1. I$_{6}$Pb$_{2}$Sn in P$\bar{3}$m1, I-site S (S$_\text{I}$) (site 1 of 3), 1 out of 24: HSEsol net spin moment of the cell 1 μB, largest spin moment on one atom 0.235 μB
2. CaF$_{4}$Sr in R$\bar{3}$m: GGA-PBEsol lattice constant a 3.967 Å, lattice constant c 19.35 Å
3. Hf$_{2}$S$_{4}$Te$_{2}$Zr in C2/m: vdW-DF-C09 formation energy -1.50 eV/atom
4. NaSn5 in P-421m, W substituting for Na, 1 in 4: r²SCAN density of states within about 0.4 eV of the Fermi level 0.360 states/eV per atom
5. AlO$_{4}$ScZn in R3m: MACE-MPA-0 (machine-learned potential) (remark: without LO-TO splitting) highest zone-center phonon frequency 726 cm-1
6. IrO$_{8}$Ru$_{2}$Ti in Cmm2: GGA-PBEsol density of states within about 0.4 eV of the Fermi level 0.549 states/eV per atom
7. Fe$_{3}$GaN in Pm$\bar{3}$m: GGA-PBE (remark: doubtful) lattice constant a 3.719 Å, density 8.111 g/cm³, mean distance to the nearest neighbour 2.014 Å, mean distance from Fe to its 2 nearest neighbours 1.860 Å; vs observed: a = 3.797 Å (powder, X-ray diffraction)
8. AgAl in P-6m2, neutral Ag-on-Al antisite, 36-atom cell: GGA-PBE (remark: doubtful) density of states within about 0.4 eV of the Fermi level 0.244 states/eV per atom
9. Pb$_{3}$SSe$_{2}$(11$\bar{2}$0) slab in P$\bar{3}$m1, 8.7 Å thick: HSE06@PBE electron affinity 3.36 eV
10. Al$_{2}$As$_{3}$Ga$_{2}$Sb in R3m: GGA-PBEsol volume 24.3 Å³/atom
11. fcc Ni: AM05 density of states within about 0.2 eV of the Fermi level 1.689 states/eV per atom, mean Fermi velocity 2.852 10⁵ m/s, spin polarisation near the Fermi level -79.27 %, largest spin moment on one atom 0.601 μB; vs observed: ordered moment 0.6 μB (fcc, for Ni, 0 K, neutron diffraction)
12. NaH in Fm-3m, (001) surface, 21.5 Å film: HSE06@PBE electron affinity 0.82 eV
13. MnZnS2 in P4/mmm: LDA density of states within about 0.2 eV of the Fermi level 0.418 states/eV per atom, mean Fermi velocity 5.501 10⁵ m/s, spin polarisation near the Fermi level -28.58 %, shear modulus (Hill average) 52.32 GPa, Young's modulus (Hill average) 131.3 GPa, elastic constant C11 161.3 GPa
14. AsGa$_{2}$N in R3m, As-site Te (Te$_\text{As}$), dopant: Te, 25%: LDA density of states within about 0.4 eV of the Fermi level 0.167 states/eV per atom
15. wittichenite (BiCu$_{3}$S$_{3}$), Bi-site Ge (Ge$_\text{Bi}$), 1 out of 4: GGA-PBE substitution energy 0.19 eV
16. Ge9Si in R3m, neutral Ge vacancy (site 2 of 9), 30-atom cell: GFN1-xTB (tight binding) theoretical gap between filled and empty levels 0.000 eV